r²SCAN+rVV10 gives CaNiOS [Cmc21, No. 36] a calculated bandgap of 0.00 eV.
vdW-DF3-opt1 gives Tl2ZrCl4IBr [Cm, No. 8] (ε_biax = +4.5% in the (001) plane) a calculated bandgap of 2.30 eV.
DFT (r2SCAN) gives CdZn5SSe5 [Pm, No. 6] a calculated bandgap of 1.70 eV.
hybrid DFT (HSE06) gives Hf3TiO8 [P-43m] a calculated bandgap of 5.19 eV.
Measurements on Cd0.25Zn0.75S (alloy, P63mc) find a band gap of 3.2 eV (film, optical absorption). B3LYP gives CdZn3S4 [Amm2, No. 38] (ε_biax = -0.8% in the (001) plane) a calculated bandgap of 3.11 eV.
HSE12s gives Sn3S2Se [P4/mmm] a calculated bandgap of 0.00 eV.
rVV10 gives In2PbGeTe2 [Cm, No. 8] (ε_biax = +3% in the (001) plane) a calculated bandgap of 0.00 eV.
hybrid DFT (HSE06) gives pyroxene-type BiGaO3 ((010) in-plane biaxial strain of +1.5%, no out-of-plane cell relaxation) a calculated bandgap of 3.10 eV.